Computed values

According to MACE-MPA-0 (machine-learned potential), corundum-type titanium(III) oxide (uniaxially strained by +1.5% along [0001]) has an atomic volume of 11 Å^3/atom. Experimentally, unstrained Ti2O3 (R-3c) has a volume of 10.44 Å³/atom (diffraction).
At the PET-OMAD-S (machine-learned potential) level, Ta2O5 [Pmmn] (+3% uniaxial strain along [001]) shows an atomic volume of 14 Å^3/atom. Experiment gives unstrained Ta2O5 (Pmmm) a volume of 12.73 Å³/atom (diffraction).
At the PET-OMat-S (machine-learned potential) level, K$_{2}$TlScBr$_{6}$ [No. 225] (under 2 GPa) shows an atomic volume of 36 Å^3/atom.
At the r2SCAN+rVV10 level, trigonal iridium ditelluride shows an atomic volume of 24 Å^3/atom. As measured, IrTe2 (C2) has a volume of 23.77 Å³/atom (100 K, diffraction).
According to MACE-MPA-0 (machine-learned potential), LaPd$_{2}$Sb$_{2}$ [No. 129] (ε$_{biax}$ = +0.5% in the (100) plane) has an atomic volume of 23 Å^3/atom.
According to SevenNet-l3i5 (machine-learned potential), LaMnZn$_{2}$ [No. 123] has an atomic volume of 19 Å^3/atom.
According to MACE-MPA-0 (machine-learned potential), Sc$_{3}$RhC$_{4}$ [No. 71] has an atomic volume of 12 Å^3/atom. Measurements on Sc3RhC4 (C2/m) find a volume of 11.55 Å³/atom (diffraction).
According to PET-OMat-S (machine-learned potential), BaCaNI [Pmm2] has an atomic volume of 35 Å^3/atom.
At the GGA-PBEsol level, zirconium germanate [No. 65] shows an atomic volume of 11 Å^3/atom. Experiment gives ZrGeO4 (I41/a) a volume of 10.41 Å³/atom (diffraction).
At the PET-MAD-S 1.6 (machine-learned potential) level, ordered Ge$_{1.5}$Si$_{1.5}$N$_{4}$ [No. 146] shows an atomic volume of 10 Å^3/atom.
At the GGA-PBEsol level, ordered Ge$_{2.5}$Si$_{0.5}$N$_{4}$ [No. 82] (ε$_{biax}$ = +1% in the (001) plane) shows an atomic volume of 11 Å^3/atom.
At the PET-MAD-S 1.6 (machine-learned potential) level, ordered Cd$_{0.5}$Mg$_{0.5}$Te [No. 156] (ε$_{biax}$ = -0.8% in the (0001) plane) shows an atomic volume of 34 Å^3/atom.